At the HSE12s level, TiIrCoSi [F-43m] (remark: not the ground state) shows a largest on-site spin moment of 1.869 μB.
According to HSE12s, MnPt3Cu(001) [Cmcm] (film thickness 3.9 Å) (remark: not the ground state) has a net magnetic moment μ of 1.1 μB per atom.
At the DFT-HSE06 level, Fe2HfF8(110) [I-42m] (film thickness 10.4 Å) shows an ionization energy of 7.2 eV.
At the DD-RSH-CAM level, As substituting for V in α-V2O5 [Pmmn] (12.5% As) shows a theoretical maximum gap around the Fermi energy of 4.175 eV and a theoretical occupied-unoccupied gap of 4.175 eV. In the lab, undoped V2O5 (Pmmn) shows an optical gap of 2.31 eV (powder, diffuse reflectance).
According to DFT (LDA), Mg substituting for Co in TiCoSi [P-62m] (1 in 9) has a DOS near E_F (about ±0.4 eV) of 0.740 states/eV per atom.
According to DFT-HSE06, MgC2(110) [P4_2/mnm] (film thickness 11.1 Å) has an EA of 3.4 eV.
According to DFT-PBEsol, ZrWMoN2(010) [Cc] (film thickness 10.4 Å) has a vacuum work function of 3.4 eV.
At the DFT-HSE06 level, CuGaGe(110) [F-43m] (film thickness 6.1 Å) shows a DOS near E_F (about ±0.2 eV) of 0.447 states/eV per atom.